Crystal, Symmetry, System, experiment, Method, Remark, Cell volume per atom [Å3/atom]
Ru₃Mo₃Nb₂, "Cmmm, #65", -, -, PBEsol, -, 15.2
Mn₂SiGe, "P2₁, #4", ε_biax = +0.8% in the (001) plane, -, PET-OMat-S (machine-learned potential), -, 12.7
AlIn₅As₄Sb₂, "P3m1, #156", -, -, PBEsol, -, 29.3
Ba2TeSe2, I4/mmm, -, -, SG4, -, 32.8
Ni₆TaSb, "P4/mmm, #123", -, -, MACE-MPA-0 (machine-learned potential), -, 12.7
Rb3NiO2, P42/mnm, spins ferromagnetic, -, r2SCAN, -, 24.1
Sn₇Ge₆Si, "R3m, #160", -, -, PBEsol, -, 28.4
Ag2InO4, I41/a, -, -, MACE-MPA-0 (machine-learned potential), -, 12.4
COS, "R3m, #160", under 2 GPa pressure, -, HSE06+D3, -, 18.5
NaBrF2, R-3m, -, -, rMS-RPBEl, -, 20.8
MnOs3Al2, Cmmm, at 8 GPa, -, CHGNet 0.3.0 (machine-learned potential), -, 13.2
PtZr₂S₄Se₂, "Cm, #8", -, -, PET-MAD-S 1.6+D3(BJ) (machine-learned potential), -, 22.2
SrPbW2O8, I-4, -, -, HSE06, -, 15.1
GaInB₂N₄, "P3m1, #156", -, -, MACE-MPA-0 (machine-learned potential), -, 9.4
C₈H₆N₂O₂S₄, "P1̄, #2", under 4 GPa pressure, "C8H6N2O2S4 (P-1) at ambient pressure: volume = 12.81 Å³/atom (298 K, diffraction)", PET-OMat-S+D3(BJ) (machine-learned potential), -, 10.1
Ga₃Te₄, "C2/m, #12", -, -, r2SCAN, -, 29.5
CdI2-type HfS₂, -, -, -, optB88-vdW, -, 22.3
CdMgSSe, "R3m, #160", +0.75% uniaxial strain parallel to [0001], -, PBEsol, -, 25.4
CoIr₉Ru₂, "P4/mmm, #123", -, -, MACE-MPA-0 (machine-learned potential), -, 14.1
Al₃Lu₂P₃S₃, "Pmm2, #25", -, -, r2SCAN, -, 24.9
Al₂Sc₂YN₅, "R3m, #160", -, -, PBEsol, -, 10.6
LaY2O4, Cmcm, -, -, r2SCAN, -, 14.8
Co₄RuMnSc₂C₂, "I4/mmm, #139", -, -, PBEsol, -, 11.2
Ni₄CaSrF₁₂, "C2/m, #12", ε_biax = +2% in the (001) plane, -, HSE06, -, 13.7
SiO₂, "P6₃22, #182", -0.8% uniaxial strain parallel to [0001], unstrained SiO2 (P3121): volume = 12.58 Å³/atom (diffraction), PET-OMat-S (machine-learned potential), -, 16.2
NaCdF3, R3c, +1% uniaxial strain along [11-20], -, r2SCAN, -, 14.2
Fe₃Ge, "Pm3̄m, #221", -2% uniaxial strain parallel to [001], unstrained Fe3Ge (P63/mmc): volume = 12.21 Å³/atom (diffraction), r2SCAN, doubtful, 12.4
CrP₂, "P6₃/mmc, #194", -, -, mBEEF, -, 14.2
rock-salt ErP, -, ε_biax = +3.6% in the (110) plane, -, r2SCAN, not the ground state, 23.4
A15 PtCr₃, "Pm3̄n, #223", ε_biax = +0.75% in the (111) plane, unstrained PtCr3 (Pm-3n): volume = 13.08 Å³/atom (diffraction), PET-OMat-S (machine-learned potential), -, 13.5
CuLi₄Br₅, "R3m, #160", +1% uniaxial strain parallel to [112̄0], -, r2SCAN, -, 24.3
LiAgBa₂Te₂F₂, "P4̄m2, #115", -, -, r2SCAN, -, 24.9